At the PET-OMat-S (machine-learned potential) level, VWO<sub>5</sub> (space group Amm2, #38) (remark: without LO-TO splitting) shows a highest phonon wavenumber at q = 0 (without LO–TO splitting) of 848 cm⁻¹.
At the PET-MAD-S 1.6 (machine-learned potential) level, Mg<sub>2</sub>Cd<sub>2</sub>SeTe<sub>3</sub> (space group R3m, #160) (remark: without LO-TO splitting) shows a highest phonon wavenumber at q = 0 (without LO–TO splitting) of 307 cm⁻¹.
According to SevenNet-l3i5 (machine-learned potential), Cr4MnFeB4 (space group P4/m) (remark: without LO-TO splitting) has a highest phonon wavenumber at q = 0 (without LO–TO splitting) of 636 cm⁻¹.
At the PBEsol level, HgZnSe2 (space group P3m1) (+1.5% shear strain between [11-20] and [1-100]) (remark: without LO-TO splitting) shows a highest phonon wavenumber at q = 0 (without LO–TO splitting) of 208 cm⁻¹.
At the MACE-MPA-0 (machine-learned potential) level, GaInSiGeO<sub>7</sub> (space group P1, #1) (remark: without LO-TO splitting) shows a highest phonon wavenumber at q = 0 (without LO–TO splitting) of 1001 cm⁻¹.
At the PBE level, TiO2 (space group Fd-3m) (+3% biaxial strain in the (001) plane) (remark: without LO-TO splitting) shows a highest phonon wavenumber at q = 0 (without LO–TO splitting) of 949 cm⁻¹. In experiments on unstrained TiO2 (rutile, P42/mnm), the highest zone-centre phonon is 826 cm⁻¹ (Raman-active B2g mode).
According to BLYP+D3(BJ), chloromagnesite (anhydrous magnesium chloride) (remark: without LO-TO splitting) has a highest phonon wavenumber at q = 0 (without LO–TO splitting) of 361 cm⁻¹.
According to PET-OMat-S (machine-learned potential), cubic strontium difluoride (space group Fm-3m, #225) (biaxially strained by -2% in the (110) plane) (remark: without LO-TO splitting) has a highest phonon wavenumber at q = 0 (without LO–TO splitting) of 291 cm⁻¹. In the lab, unstrained SrF2 (fluorite, Fm-3m) shows a highest zone-centre phonon of 383 cm⁻¹ (300 K).
At the rev-vdW-DF2 level, Cd<sub>4</sub>Se<sub>3</sub>S (space group P-43m, #215) (remark: without LO-TO splitting) shows a highest phonon wavenumber at q = 0 (without LO–TO splitting) of 246 cm⁻¹.
According to PBE, tellurium(IV) oxide (TeO<sub>2</sub>) (space group P4<sub>3</sub>2<sub>1</sub>2, #96) (+1.6% biaxial (001) strain at constant perpendicular cell length) (remark: without LO-TO splitting) has a highest phonon wavenumber at q = 0 (without LO–TO splitting) of 728 cm⁻¹. Measurements on unstrained TeO2 (P43212) find a highest zone-centre phonon of 786 cm⁻¹ (single crystal, 85 K, Raman scattering).
At the PET-MAD-S 1.6 (machine-learned potential) level, hcp metallic silver (space group P6<sub>3</sub>/mmc, #194) (remark: without LO-TO splitting) shows a highest phonon wavenumber at q = 0 (without LO–TO splitting) of 160 cm⁻¹.
According to SevenNet-l3i5+D3(BJ) (machine-learned potential), KNbCl6 (space group F-43m) (+0.8% biaxial strain in the (001) plane) (remark: without LO-TO splitting) has a highest phonon wavenumber at q = 0 (without LO–TO splitting) of 359 cm⁻¹.